Calculated properties

Crystal	Space group	Theory	Volume [Å³/atom]	observed
rhombohedral Pb2DyTaO6	R3	DFT-r2SCAN	14.7	-
trigonal CuScTe2	P3m1	DFT-HSE06	26.3	-
RbRh2TaO6	R-3	DFT-r2SCAN	16.3	-
monoclinic KI3Cl2	P2/c	r²SCAN+rVV10	35.1	-
orthorhombic Hg2BeI2Br4	C222	rev-vdW-DF2	34.1	-
LiSc2CF3	P63/mmc	DFT-r2SCAN	11.7	-
SrZnSn2O6	R3	DFT-HSE06	14.8	-
orthorhombic ordered Na0.5Li1.5Pb	Pnma	DFT-r2SCAN	23.1	-
NiAs-type barium monoxide	-	DFT-r2SCAN	20.5	-
Nb3Si2	P4/mbm	r²SCAN+rVV10	15.8	-
orthorhombic ordered Ba0.75Sr0.25Sn0.75Si0.25	Imm2	DFT-r2SCAN	36.7	-
CaPb2F6	Immm	DFT-r2SCAN	16.0	-
orthorhombic Cu2ZnSiO4	C222	DFT-HSE06	13.1	-
monoclinic Y2Ti3MoO12	P21/c	DFT-r2SCAN	11.4	-
wurtzite ZnO	P63mc	r²SCAN+rVV10	11.7	volume = 11.90 Å³/atom (293 K, diffraction)
tetragonal TcAlSi	I4mm	DFT-r2SCAN	13.3	-